First-principles data

crystal; symmetry; case; experimental value; method; remark; result
orthorhombic GeS; Pnma; +1.2% biaxial strain in the (100) plane; unstrained GeS (Pnma): smallest direct gap 1.59 eV (single crystal, 295 K, photoreflectance); GW (G0W0@PBE); -; calculated minimum direct energy gap 1.770 eV
orthorhombic ordered GaP0.75Sb0.25; Amm2; -; -; HSE06; -; calculated minimum direct energy gap 0.867 eV
orthorhombic Ru-Al compound RuAl2; Fddd; -; -; PBEsol; -; formation enthalpy -0.69 eV/atom
monoclinic indium tantalate; P2/c; in the unit cell of GdTaO4; -; CHGNet 0.3.0 (machine-learned potential); -; lowest Γ-point phonon frequency excluding acoustic modes (imaginary reported as negative) 65.74 cm-1
tetragonal Ti2ZrN2O; I4mm; (100) biaxial strain, ε = +0.5%; -; PBEsol; -; "lattice parameter c 13.01 Å; crystal density 6.161 g cm⁻³; mean nearest-neighbour (NN) spacing 2.107 Å; minimum first-shell distance around O 2.141 Å; longest O bond length in the first coordination shell 2.287 Å; strain perpendicular to the (100) plane -0.398 %"
hexagonal tantalum molybdenum sulfide TaMoS4; P-6m2; -; -; r²SCAN; -; density of states within about 0.2 eV of the Fermi energy 0.382 states/eV per atom
cubic sodium copper iodide Na3CuI4; P-43m; -; -; MACE-MPA-0 (machine-learned potential); -; "polycrystalline shear modulus in the Voigt-Reuss-Hill approximation 3.12 GPa; modulus of elasticity (Hill average) 8.77 GPa; elastic modulus C11 18.74 GPa; elastic modulus C12 13.97 GPa; elastic modulus C44 3.73 GPa"
tetragonal Fe-Co-Pt compound Fe2Co3Pt3; P-4m2; uniaxially strained by -2.4% along [001]; -; PBEsol; -; "density of states within about 0.2 eV of the Fermi energy 0.809 states/eV per atom; degree of spin polarisation around EF -48.31 %; maximum spin magnetic moment on a single atom 3.008 Bohr magnetons"
tetragonal PZT 50/50; P4/mmm; pressure: 3 GPa; -; PBEsol; -; "length of lattice vector a 4.032 Å; lattice parameter c 7.981 Å; crystal density 8.311 g cm⁻³; mean nearest-neighbour (NN) spacing 2.129 Å; mean Zr-site bond distance (CN = 6) 2.042 Å"
cubic Ba2BiTaO6; Fm-3m; -; -; MACE-MPA-0+D3(BJ) (machine-learned potential); -; formation enthalpy -2.76 eV/atom
monoclinic GaInPAs; Pm; (100) biaxial strain, ε = +3%; -; r²SCAN; -; "strain-induced change in total energy 19.53 meV/atom; mean biaxial stress (tension positive) 4.137 GPa"
monoclinic W-Mo compound W4Mo3; C2/m; -; -; MACE-MPA-0 (machine-learned potential); -; formation enthalpy 0.00 eV/atom
tantalum molybdenum selenide TaMoSe4; -; 2D form, isotropic in-plane strain of +1.2%; -; PBE+rVV10L; -; density of states within about 0.2 eV of the Fermi energy 0.556 states/eV per atom
trigonal B3As2Sb; P3m1; uniaxially strained by -0.8% along [0001]; -; PBE; -; mean atomic volume 15.3 Å³/atom
monoclinic chromium manganese oxide CrMnO4; P21/m; -; -; PBEsol; -; formation enthalpy -1.83 eV/atom
tetragonal Ga4AsPN2; P-42m; -; -; PBEsol; -; bulk elastic modulus 111 GPa
tetragonal Ti-Ta-Mo compound TiTaMo6; P4/mmm; -; -; EAM (force field); -; bulk elastic modulus 233 GPa
CuPt-ordered In2PAs; R3m; -0.5% uniaxial strain along [0001]; -; PBE0; -; calculated energy gap 1.27 eV
monoclinic magnesium zinc oxide Mg5ZnO6; C2/m; (010) biaxial strain, ε = +0.75%; -; PBE; -; "longest O bond length in the first coordination shell 2.176 Å; strain perpendicular to the (010) plane -0.348 %"
low cristobalite (silica); -; -; volume 14.40 Å³/atom (338 K, diffraction); BKS (force field); -; mean atomic volume 13.2 Å³/atom
rhombohedral FeNiOS; R3m; -; -; PBEsol; doubtful; "density of states within about 0.2 eV of the Fermi energy 0.540 states/eV per atom; average Fermi velocity 1.703 10⁵ m/s; degree of spin polarisation around EF -37.59 %; maximum spin magnetic moment on a single atom 2.891 Bohr magnetons"
rock-salt RbBr; Fm-3m; -; RbBr (Fm-3m): highest zone-centre phonon 88 cm⁻¹ (film, far-infrared transmission); PBEsol; without LO-TO splitting; ω_max(Γ) 86 cm-1
W3MoTe8; P-6m2; -1.2% uniaxial strain along [11-20]; -; PBEsol; -; hole effective mass (harmonic mean over directions) 0.511 m₀
tetragonal iridium cobalt nickel silicide IrCoNiSi6; I4mm; pressure: 12 GPa; -; TPSS; -; density of states within about 0.2 eV of the Fermi energy 0.258 states/eV per atom
rhombohedral Sr2SiCO6; R32; -; -; HSE06@PBE; -; calculated minimum direct energy gap 5.241 eV
ordered GaSe0.25S0.75; -; 2D form; -; r²SCAN+D3(BJ); -; hole effective mass (harmonic mean over directions) 3.800 m₀
tetragonal GeZn3O4; P4/mmm; in the unit cell of CdZn3O4; -; rev-vdW-DF2; -; calculated energy gap 0.00 eV
trigonal Au-Cu-Sn compound AuCuSn2; P-3m1; +1.6% (0001) biaxial strain, out-of-plane dimension fixed; -; LDA; -; "density of states within about 0.2 eV of the Fermi energy 0.319 states/eV per atom; average Fermi velocity 11.54 10⁵ m/s; strain-induced change in total energy 7.291 meV/atom; mean biaxial stress (tension positive) 3.372 GPa"
chalcopyrite CuBS2; -; (001) biaxial strain, ε = -1.2%; -; LDA; -; me* 0.45 m₀
orthorhombic Al3Ga2P2As3; Imm2; (100) biaxial strain, ε = -3%; -; GFN1-xTB (tight binding); -; mean atomic volume 21.4 Å³/atom
InGaNAs; P3m1; -; -; SevenNet-0 (machine-learned potential); -; "polycrystalline shear modulus in the Voigt-Reuss-Hill approximation 23.46 GPa; modulus of elasticity (Hill average) 62.82 GPa; elastic modulus C11 100.7 GPa; elastic modulus C12 52.24 GPa; elastic modulus C13 44.32 GPa; elastic modulus C33 102.1 GPa"
hexagonal vanadium tungsten molybdenum sulfide V2WMoS8; P-6m2; -; -; PBE; -; "density of states within about 0.4 eV of the Fermi energy 0.256 states/eV per atom; degree of spin polarisation around EF -23.72 %; maximum spin magnetic moment on a single atom 1.035 Bohr magnetons"